First-principles data

Sn<sub>3</sub>Si<sub>2</sub> in R3m, no. 160 was studied in PET-OMAD-S (machine-learned potential), where its bulk modulus equals 53 GPa.

Within MACE-MPA-0 (machine-learned potential), Hf<sub>4</sub>GaSi in I422, no. 97 is found to have an elastic constant C44 of 90.30 GPa, a Poisson's ratio (Hill average) of 0.277, a longitudinal speed of sound in a polycrystal of 4.455 km/s, a transverse speed of sound in a polycrystal of 2.475 km/s and an elastic Debye temperature of 307.4 K.

Si<sub>2</sub>CSn in Fmm2, no. 42 (+3% biaxial strain in the (010) plane) was studied in GGA-PBEsol, where its energy relative to the unstrained cell equals 20.11 meV/atom and its mean in-plane stress, positive in tension equals 5.668 GPa.

MgYScAl in F-43m was studied in GGA-PBEsol (remark: without LO-TO splitting), where its highest zone-center phonon equals 259 cm⁻¹.

Ba<sub>2</sub>SrAg in P4/mmm, no. 123 was studied in HSE12s, where its density of states within about 0.2 eV of the Fermi level equals 1.061 states/eV per atom and its mean Fermi velocity equals 2.230 10⁵ m/s.

Cs<sub>2</sub>Al<sub>2</sub>As<sub>2</sub>S in C2/m, no. 12 (on the lattice of Cs2Al2P2S) was studied in GGA-PBEsol, where its static dielectric constant equals 10.6.

Within r2SCAN meta-GGA, NaAg3HfSe4 in P-43m is found to have a density of 5.555 g/cm³, a mean distance to the nearest neighbour of 2.627 Å, a lattice constant a of 6.311 Å and a mean distance from the Hf site to its 4 nearest neighbours of 2.539 Å.

Cd3HgZn3Te7 in R3m was studied in Stillinger-Weber (force field), where its volume equals 31.4 Å³ per atom.

Within OFR2, Sr2Ag in Pnnm (at 1 GPa) is found to have a calculated band gap of 0.00 eV.

Within rev-vdW-DF2, Ga2PN in P4/mmm (-2.4% biaxial strain in the (001) plane) is found to have a volume of 13.1 Å³ per atom.

In3AlPAs3 in Pmm2 (at 2 GPa) was studied in r2SCAN meta-GGA, where its lowest optical phonon at the zone centre (negative if imaginary) equals 46.70 cm⁻¹.

MoGe in P2<sub>1</sub>3, no. 198 was studied in GGA-PBEsol, where its volume equals 15.1 Å³ per atom.

zincblende HgSe (-1.5% uniaxial strain along [111], other dimensions held) was studied in PBEsol+D3(BJ), where its lowest optical phonon at the zone centre (negative if imaginary) equals 140.2 cm⁻¹.

Within PET-MAD-S 1.6 (machine-learned potential), Mg<sub>3</sub>Pt<sub>3</sub>Ge in R-3m, no. 166 is found to have a volume of 17.1 Å³ per atom.

Within rSCAN, GaAlNAs in P2221 (-1% biaxial strain in the (010) plane) (remark: doubtful: the average over energy may be far from the value at the Fermi level itself, and can even change the other way) is found to have a density of states within about 0.2 eV of the Fermi level of 0.149 states/eV per atom.

AsSeI in P3m1, no. 156 was studied in DFT-LDA (remark: doubtful), where its electron effective mass equals 0.22 electron masses.

Within GGA-PBEsol, Ba<sub>4</sub>PoTe<sub>3</sub> in Pm-3m, no. 221 (+1.6% biaxial strain in the (001) plane) is found to have a static dielectric constant of 13.8.

Within GGA-PBEsol, Sr<sub>5</sub>CaO<sub>6</sub> in C2/m, no. 12 is found to have a lowest optical phonon at the zone centre (negative if imaginary) of 110.5 cm⁻¹, a mean electronic relative permittivity of 3.873 and a long-wavelength refractive index (mean over directions) of 1.968.

Within GGA-PBEsol, Ti<sub>2</sub>V<sub>3</sub>Pd in R-3m, no. 166 is found to have a formation energy of -0.18 eV per atom.

NbCo<sub>3</sub>Al<sub>2</sub> in P4/mmm, no. 123 (at 20 GPa) was studied in r2SCAN meta-GGA, where its density of states within about 0.2 eV of the Fermi level equals 0.412 states/eV per atom.

La<sub>2</sub>SbSe in C2/m, no. 12 was studied in HSE06 hybrid DFT, where its density of states within about 0.4 eV of the Fermi level equals 0.369 states/eV per atom.

Pt<sub>4</sub>AgTiCu<sub>4</sub> in Pmmm, no. 47 was studied in r2SCAN meta-GGA, where its lattice constant a equals 2.822 Å, its lattice constant b equals 3.568 Å, its lattice constant c equals 13.91 Å, its density equals 14.12 g/cm³, its mean distance to the nearest neighbour equals 2.653 Å and its shortest distance from Pt to its first shell of neighbours equals 2.630 Å.

BaRh<sub>3</sub>Sn<sub>2</sub> in P6/mmm, no. 191 was studied in HISS, where its calculated band gap equals 0.00 eV.

SnGeSiO<sub>6</sub> in P312, no. 149 (-3% biaxial strain in the (0001) plane) was studied in DD-r2SCANH, where its calculated band gap equals 6.25 eV.

Within DFT-LDA, GaB<sub>4</sub>As<sub>2</sub>P<sub>2</sub>Sb in P1, no. 1 (remark: doubtful: it includes the strain energy of another functional's geometry) is found to have an energy of mixing from GaB4P4Sb and GaB4As4Sb in the I-4 structure of 2.341 meV/atom.

CaZrSiGeO<sub>7</sub> in P1, no. 1 was studied in GGA-PBEsol, where its bulk modulus equals 136 GPa.

Within HSE06 hybrid DFT, α-CdP<sub>2</sub> is found to have a calculated smallest direct gap of 2.475 eV. When CdP2 (P43212) is measured, the band gap is 2.02 eV (single crystal, 293 K).

HfNiGe in Pnma, no. 62 was studied in r2SCAN meta-GGA, where its density of states within about 0.4 eV of the Fermi level equals 0.349 states/eV per atom.

Within PBEsol+DMFT, Mo<sub>2</sub>Ge in P-31m, no. 162 is found to have a largest lasting moment of a d shell in the paramagnet of 0.084 μB, a largest instantaneous moment of a d shell of 1.776 μB and a mass enhancement of the quasiparticles of 1.110.

Within r2SCAN meta-GGA, BaZrO<sub>3</sub> in I4/mcm, no. 140 is found to have a static dielectric constant of 52.8. In the lab, BaZrO3 (cubic perovskite, Pm-3m) shows a static permittivity of 36 (ceramic, 300 K, dielectric spectroscopy).

Within DFT-LDA, KSnS3 in P-1 is found to have a volume of 25.0 Å³ per atom.

Na<sub>2</sub>SiSeO<sub>6</sub> in R3, no. 146 (+2.25% biaxial strain in the (11-20) plane) was studied in r2SCAN+D4, where its lowest optical phonon at the zone centre (negative if imaginary) equals 188.9 cm⁻¹, its mean electronic relative permittivity equals 3.047 and its long-wavelength refractive index (mean over directions) equals 1.746.